According to PBE+D3(BJ), SrPbSiGeO6 [Pmmm, #47] (-1.5% (001) biaxial strain) has a V/N of 10.7 Å³/atom.
At the PBE level, Ta2VC3 [Immm, #71] (-1.2% (001) biaxial strain) shows a V/N of 10.4 Å³/atom.
At the PET-MAD-S 1.6 (machine-learned potential) level, beta-Sn3N4 [P63/m, #176] shows a V/N of 16.8 Å³/atom.
According to PET-OMAD-S (machine-learned potential), NbMo2 [P-3m1, #164] (+2.4% (0001) biaxial strain) has a V/N of 16.3 Å³/atom.
Measurements on CoNbO4 (C2/m) find a volume of 11.76 Å³/atom (diffraction). According to PBEsol, CoNbO4 [Cmmm] has a V/N of 10.0 Å³/atom.
At the PET-OMat-S (machine-learned potential) level, CdMnS2 [Cm] shows a V/N of 24.1 Å³/atom.
At the PBEsol level, Na2TaNbO6 [Pmm2] (at 6 GPa) shows a V/N of 12.0 Å³/atom.
According to PBE, SnSi3C2Ge2 [Cm] (-1% biaxial strain in the (010) plane) has a V/N of 16.1 Å³/atom.
According to PET-OMAD-S (machine-learned potential), Ni2Al [P-3m1, #164] (-1% (11-20) biaxial strain) has a V/N of 11.0 Å³/atom.
According to LDA, ordered Ge0.25Si0.75 [P3m1, #156] (+1.5% (0001) biaxial strain) has a V/N of 20.8 Å³/atom.
According to PW91, Ti3Cu2Ag [Pmmn, #59] has a V/N of 15.3 Å³/atom.
At the PET-OMat-S (machine-learned potential) level, Ga2Al2N3As [P3m1, #156] shows a V/N of 13.5 Å³/atom.
According to rigid-ion Morse (force field), MgNiFe4O8 [F-43m, #216] has a V/N of 10.3 Å³/atom.
At the PBE+D3(BJ) level, ordered Hf0.5Zr0.5Cl4 [P2, #3] (+1% (100) biaxial strain) shows a V/N of 27.7 Å³/atom.
Experimentally, unstrained ZnS (P63mc) has a volume of 19.81 Å³/atom (diffraction). At the Stillinger-Weber (force field) level, wurtzite ZnS (-1.2% (11-20) biaxial strain) shows a V/N of 19.6 Å³/atom.
At the SevenNet-l3i5 (machine-learned potential) level, W2Ni [Fm-3m, #225] shows a V/N of 16.0 Å³/atom.